Compound, Symmetry, Case, Method, Remark, Result, measured
In2PbS2Te2, R3m, -, r²SCAN+rVV10, -, density of states within about 0.2 eV of the Fermi level 0.573 states/eV per atom, -
CoPtSi4, P4/mmm, -, SevenNet-l3i5 (machine-learned potential), -, lowest optical phonon at the zone centre (negative if imaginary) 114.0 cm⁻¹, -
Li2ZrTeO6, R3, +0.8% biaxial strain in the (0001) plane, SevenNet-0 (machine-learned potential), -, volume 11.3 Å³ per atom, unstrained Li2ZrTeO6 (R3): volume = 10.70 Å³/atom (diffraction)
HfZrO4, Pmmn, "+2% biaxial strain in the (001) plane, other dimensions held", HSE06@PBE, -, calculated smallest direct gap 6.031 eV, -
GeTi3C3Sn, P3m1, on the lattice of GeNb3C3Sn, DFT (r2SCAN), -, density of states within about 0.2 eV of the Fermi level 0.389 states/eV per atom, -
cubic lanthanum cobaltite, -, at 2.5 GPa, DFT-PBEsol, -, volume 10.8 Å³ per atom, LaCoO3 (Pm-3m) at ambient pressure: volume = 11.15 Å³/atom (diffraction)
tin(II) iodide, -, atomically thin sheet, DFT (LDA), -, ionization energy 6.26 eV, -
SrPbGe2O6, P4/mmm, -, DFT (r2SCAN), -, elastic constant C33 315.5 GPa; elastic constant C44 159.6 GPa, -
Ru3Co6Ag5, P3m1, on the lattice of Ru3Co6Cu5, DFT-PBEsol, doubtful, density of states within about 0.4 eV of the Fermi level 0.894 states/eV per atom; spin polarisation near the Fermi level -9.65 %; largest spin moment on one atom 1.534 μB, -
SnSTe, P21/m, +1% biaxial strain in the (010) plane, DFT (LDA), -, density of states within about 0.2 eV of the Fermi level 0.248 states/eV per atom, -
HfSiN2O, P21, -, GW (G₀W₀@PBE), -, calculated band gap 4.91 eV, -
Mg2Cd3Zn3O8, P3m1, -1.2% uniaxial strain along [0001], DFT-PBE, -, calculated smallest direct gap 0.378 eV, -
AlBAs2, R3m, -, r²SCAN+D3(BJ), -, bulk modulus 94 GPa, -
ideal β-cristobalite GeO2, Fd-3m, -, MACE-MPA-0 (machine-learned potential), -, formation energy -1.69 eV per atom, "GeO2 (phase not stated): formation enthalpy = -580 kJ/mol, or -2.004 eV/atom (298 K)"
Janus SnSSe, -, -, PBE0, -, calculated smallest direct gap 2.596 eV, -
AlRu2Nb, Fm-3m, -, DFT (r2SCAN), -, volume 14.6 Å³ per atom, volume = 14.43 Å³/atom (diffraction)
Sc3YIn4N8, P3m1, -3% biaxial strain in the (11-20) plane, DFT (r2SCAN), -, lattice constant a 3.556 Å; lattice constant c 21.25 Å; density 5.499 g/cm³; mean distance to the nearest neighbour 2.125 Å; shortest distance from Y to its first shell of neighbours 2.172 Å; longest distance from Y to its first shell of neighbours 2.321 Å, -
W4S7Se, P3m1, -1% biaxial strain in the (0001) plane, PBE+D3(BJ), -, electron effective mass 0.51 electron masses, -
Sn4PbS3Te2, R3m, -, DFT (r2SCAN), -, volume 28.3 Å³ per atom, -
Sn3C2Ge, I-4m2, "+1.5% uniaxial strain along [110], other dimensions held", RPBE, doubtful, density of states within about 0.2 eV of the Fermi level 0.125 states/eV per atom, -
CeRhIn5, P4/mmm, -2.4% biaxial strain in the (001) plane, DFT-PBEsol, -, magnetic moment 0.11 μB per atom, -
Nb2Zr2SrBa3O12, I4mm, "+1% uniaxial strain along [001], other dimensions held", DFT-PBEsol, -, "density of states within about 0.4 eV of the Fermi level 0.201 states/eV per atom; energy relative to the unstrained cell 1.418 meV/atom; uniaxial stress, positive in tension 3.194 GPa", -
orthorhombic ZnGeN2, Pna21, +4.5% shear strain between [001] and [010], DFT-PBE, -, hole mass (harmonic mean over directions) 0.484 m_e, -
B2 PdMg, -, -, DFT (r2SCAN), doubtful, mean Fermi velocity 6.388 10⁵ m/s, -
Cd2HgSTe2, P3m1, -, Stillinger-Weber (force field), -, shear modulus (Hill average) 21.42 GPa; Young's modulus (Hill average) 55.81 GPa; elastic constant C11 76.48 GPa; elastic constant C12 32.24 GPa; elastic constant C13 30.79 GPa; elastic constant C33 84.08 GPa, -
InSc3N4, C2/m, +1% biaxial strain in the (001) plane, DFT-PBEsol, -, "energy relative to the unstrained cell 2.838 meV/atom; mean in-plane stress, positive in tension 3.944 GPa", -
NiCoFe14, Cmmm, -, EAM (force field), without LO-TO splitting, highest zone-center phonon 319 cm⁻¹, -
ZnB4Ge, Pmmm, at 9 GPa, DFT-PBEsol, -, volume 9.0 Å³ per atom, -
Cu3Ni, R-3m, -, DFT-PBE, -, lattice constant a 2.534 Å; lattice constant c 24.96 Å; density 8.947 g/cm³; mean distance to the nearest neighbour 2.523 Å; shortest distance from Cu to its first shell of neighbours 2.519 Å; longest distance from Cu to its first shell of neighbours 2.568 Å, -
Sn2Ge3SiN8, C2/m, "+1.6% uniaxial strain along [100], other dimensions held", DFT-PBEsol, -, mean distance to the nearest neighbour 1.958 Å; shortest distance from Si to its first shell of neighbours 1.951 Å; longest distance from Si to its first shell of neighbours 1.988 Å, -
IrNi3Si8, Cmmm, -, MACE-MPA-0 (machine-learned potential), -, bulk modulus 163 GPa, -
Hf3Ti2MoN6, Pm, -2.4% biaxial strain in the (010) plane, DFT (r2SCAN), doubtful, energy relative to the unstrained cell 22.18 meV/atom, -